Simulation summary

Within DSH, MgCd2HgTe4 [P3m1] (P3m1 order with 10% unlike pairs) is found to have a calculated Eg of 1.18 eV.

Within HSE06, CuAu-ordered copper indium disulfide (under biaxial strain of +1.6% in the (001) plane) is found to have a volume of 21.7 Å³/atom. As measured, unstrained CuInS2 (I-42d) has a volume of 21.20 Å³/atom (diffraction).

MnPdP [P-62m] (spins parallel) was studied in r2SCAN, where its net magnetization equals 1.33 Bohr magnetons per atom.

Within r2SCAN, CoNi2Ag3Pt6 [Pm] is found to have a near-Fermi-level density of states (DOS, window half-width ≈ 0.4 eV) of 0.761 states/eV per atom, a near-EF spin polarization of -41.19 % and a maximum atom-resolved spin moment of 2.298 μB.

Cr2ILiO6 [R3, No. 146] was studied in HSE06, where its volumetric mass density equals 5.124 g/cm3, its mean NN distance equals 1.968 Å, its lattice parameter a equals 5.274 Å, its unit-cell edge length c equals 13.47 Å and its average Cr-site bond length (6 nearest neighbors) equals 1.992 Å.

Within HSE06, AgGd2Zn [P4/mmm, No. 123] ((001)-plane biaxial strain: +2%, cell clamped out of plane) is found to have a calculated Eg of 0.00 eV.

Within optB88-vdW, ordered Mg0.2Hg0.8S [P3m1, No. 156] (ordered P3m1 structure with 20% unlike-atom pairs) (remark: doubtful: it includes the strain energy of another functional's geometry) is found to have a formation enthalpy of -0.62 eV atom⁻¹.

Within PET-OMat-S (machine-learned potential), Co7Fe [Fmmm, No. 69] is found to have a G_VRH of 89.56 GPa, a Young's modulus E in the Hill approximation of 230.0 GPa, an energy relative to the Fm-3m phase of 3.45 meV per atom, a ν (Hill average) of 0.284, a longitudinal acoustic velocity (polycrystalline average) of 5.791 km/s and a vt (polycrystal) of 3.180 km/s.

Within PBE+U, AlAu2GdZn [Cmme, No. 67] is found to have a volume of 20.2 Å³/atom.

Within r2SCAN, Sc2TaNbO8 [P2] is found to have a volume of 11.7 Å³/atom.

LiGaS2 [Amm2] was studied in r2SCAN, where its relative energy vs. I-42d ordering equals 138.5 meV per atom.

Within rVV10, C51H33Cl3O4S4 [P1, No. 1] is found to have a largest S–ligand distance in the first coordination shell of 1.767 Å.

Within HSE06, Cu2HgSnTe4 [Ama2] is found to have a formation enthalpy of -0.26 eV atom⁻¹.

C2CuN2Se2 [C2/m, No. 12] was studied in HSE03, where its maximum atom-resolved spin moment equals 0.375 μB.

n = 2 Ruddlesden–Popper O7Sr3Ti2 ((110)-plane biaxial strain: -4.5%, cell clamped out of plane) was studied in r2SCAN, where its mh* (harmonic average over directions) equals 1.356 m_e, its E_strained − E_unstrained equals 71.83 meV per atom and its average in-plane stress (tensile positive) equals -21.62 GPa.

Within r2SCAN, MoPd7 [I4/mmm, No. 139] (under biaxial strain of -1.5% in the (100) plane) is found to have a volume of 14.7 Å³/atom.